## high-pressure delta-V2O5, rhodium atom occupying a vanadium lattice site (Rh_V), 1 in 8
DFT-r2SCAN results
unit cell dimension a: 12.03 Å
b-axis length: 4.646 Å
c: 5.281 Å
mean dopant-site bond length (CN = 3): 1.906 Å
ΔV_atom/V_atom: 0.795 %

## BaAu2AgGa (I-4m2)
DFT-r2SCAN results
unit cell dimension a: 4.509 Å
c: 11.75 Å

## InBr2 (Pnna)
DFT-HSE06 results
unit cell dimension a: 8.023 Å
b-axis length: 10.74 Å
c: 10.75 Å
density: 3.938 g/cc
⟨dNN⟩: 2.681 Å
minimum interatomic distance: 2.522 Å
experimental value: a = 7.976, b = 10.366, c = 10.388 Å (single crystal, single-crystal diffraction, on the paper's own axes), density 4.22 g/cm³

## Ni4GeSi (P4mm, #99)
DFT-r2SCAN results
unit cell dimension a: 3.445 Å
c: 5.903 Å

## OsCs2O2F4 (I4/mmm, #139)
DFT-r2SCAN results
unit cell dimension a: 6.548 Å
c: 8.701 Å

## CoPt2Al (P4/mmm)
DFT-PBEsol results
unit cell dimension a: 3.851 Å
c: 3.632 Å

## 2H-BaNiO3 (P63/mmc), Lu substituting for Ba, 1 in 6
DFT-HSE06 results
unit cell dimension a: 5.583 Å
c: 4.838 Å
ΔV_atom/V_atom: -0.501 %

## In7P6As (Imm2, #44), germanium atom occupying an indium lattice site (GeIn) (site 3 of 4), 1 in 14
DFT-r2SCAN results
unit cell dimension a: 4.201 Å
b-axis length: 29.27 Å
c: 5.920 Å
mean dopant-site bond length (CN = 4): 2.468 Å
ΔV_atom/V_atom: -0.494 %